First-principles data

Q: What does DFT (LDA) give for tetragonal Y6GaBCPb in P4mm, No. 99?
A: The volume is 22.7 Å³ per atom.

Q: What does GFN1-xTB (tight binding) give for tetragonal SnSi3 in P-4m2, No. 115?
A: The volume is 24.1 Å³ per atom.

Q: What does DFT-PBEsol give for tetragonal ZrCuSiP in P4/nmm, No. 129?
A: The volume is 14.8 Å³ per atom.

Task: estimate the DFT (LDA) result for scheelite-type PbWO4.
Answer: volume 14.4 Å³ per atom
Measurements on it find a volume of 15.28 Å³/atom (diffraction).

Q: What does DFT-PBE give for cubic Si5Ge3 in P-43m, No. 215?
A: The volume is 21.6 Å³ per atom.

Q: What does DFT (LDA) give for cubic In4Sb3P in P-43m, No. 215?
A: The volume is 31.3 Å³ per atom.

Task: estimate the DFT-PBEsol result for Mg6As3Bi in R-3m.
Answer: volume 24.9 Å³ per atom

Q: What does PET-OMat-S (machine-learned potential) give for rhombohedral Al2CTe in R3m, No. 160?
A: The volume is 19.4 Å³ per atom.

Task: estimate the PET-OMAD-S (machine-learned potential) result for hexagonal La2Al2I in P63/mmc, No. 194.
Answer: volume 28.2 Å³ per atom
Experimentally, La2Al2I (P63/mmc) has a volume of 29.14 Å³/atom (diffraction).

Task: estimate the PET-MAD-S 1.6+D3(BJ) (machine-learned potential) result for monoclinic Hf2SeS3 in Cm, No. 8.
Answer: volume 23.1 Å³ per atom

Q: What does DFT (r2SCAN) give for β-Ge3N4 in P63/m, No. 176?
A: The volume is 12.3 Å³ per atom.

Q: What does DFT (r2SCAN) give for wurtzite GaN?
A: The volume is 11.4 Å³ per atom.
When it is measured, the volume is 11.52 Å³/atom (diffraction).

Q: What does DFT-PBE give for ilmenite NaSbO3?
A: The volume is 13.6 Å³ per atom.
When it is measured, the volume is 12.92 Å³/atom (diffraction).

Task: estimate the DFT-PBEsol result for orthorhombic Fe2PtCo in Pmmm, No. 47.
Answer: volume 12.2 Å³ per atom

Q: What does r2SCAN+D3(BJ) give for CdI2-type MgI2 in P-3m1?
A: The volume is 34.3 Å³ per atom.
When it is measured, the volume is 34.18 Å³/atom (150 K, diffraction).

Q: What does DFT-PBE give for tetragonal MgZnO2 in P4/mmm, No. 123?
A: The volume is 10.0 Å³ per atom.

Task: estimate the DFT (r2SCAN) result for Pt2Mo-type VNi2 in Immm.
Answer: volume 11.1 Å³ per atom
As measured, it has a volume of 11.57 Å³/atom (diffraction).

Q: What does MACE-MPA-0+D3(BJ) (machine-learned potential) give for CsTlClI in P4mm?
A: The volume is 45.3 Å³ per atom.

Task: estimate the PET-OMat-S (machine-learned potential) result for β-FeP4 in C2/c.
Answer: volume 14.5 Å³ per atom
When it is measured, the volume is 14.55 Å³/atom (diffraction).

Task: estimate the DFT-PBE result for Hf4SiGe3O16 in P-43m.
Answer: volume 25.1 Å³ per atom

Q: What does DFT (r2SCAN) give for cubic C in Fd-3m, No. 227?
A: The volume is 5.6 Å³ per atom.
In the lab, C (Fd-3m) shows a volume of 5.67 Å³/atom (293 K, diffraction).

Task: estimate the AM05 result for tetragonal WSi2 in I4/mmm, No. 139.
Answer: volume 13.3 Å³ per atom
In experiments on it, the volume is 13.48 Å³/atom (diffraction).

Task: estimate the PBE+D3(BJ) result for Cu in Fm-3m.
Answer: volume 11.4 Å³ per atom
Experiment gives Cu (Fm-3m) a volume of 11.60 Å³/atom (diffraction).

Task: estimate the DFT-PBEsol result for hexagonal Pd2Si in P-62m, No. 189.
Answer: volume 13.9 Å³ per atom
Experimentally, Pd2Si (P-62m) has a volume of 13.94 Å³/atom (diffraction).

Q: What does rigid-ion Morse (force field) give for cubic SrSnO3 in Pm-3m, No. 221?
A: The volume is 13.5 Å³ per atom.
Experiment gives SrSnO3 (Pnma) a volume of 13.07 Å³/atom (diffraction).

Q: What does DFT-PBEsol give for hexagonal Mn3Ir in P63/mmc, No. 194?
A: The volume is 11.3 Å³ per atom.

Q: What does DFT-PBEsol give for 4H-SiC in P63mc?
A: The volume is 10.3 Å³ per atom.
Experiment gives SiC (R3m) a volume of 10.33 Å³/atom (diffraction).

Q: What does DFT-PBEsol give for monoclinic HfTiO4 in Pc, No. 7?
A: The volume is 10.5 Å³ per atom.

Q: What does SevenNet-l3i5 (machine-learned potential) give for trigonal Ag8O3F in P-3m1, No. 164?
A: The volume is 15.0 Å³ per atom.

Task: estimate the MACE-MPA-0 (machine-learned potential) result for orthorhombic NiSi in Pmmn, No. 59 (remark: doubtful: it relaxed to a cell whose proportions differ from the given one's by over 8%).
Answer: volume 11.5 Å³ per atom
In experiments on NiSi (Pnma), the volume is 12.09 Å³/atom (diffraction).

Task: estimate the PBEsol+D3 result for orthorhombic InGaAsP in I212121, No. 24.
Answer: volume 23.7 Å³ per atom

Q: What does MACE-MPA-0 (machine-learned potential) give for EuZn2As2 in P-3m1?
A: The volume is 22.1 Å³ per atom.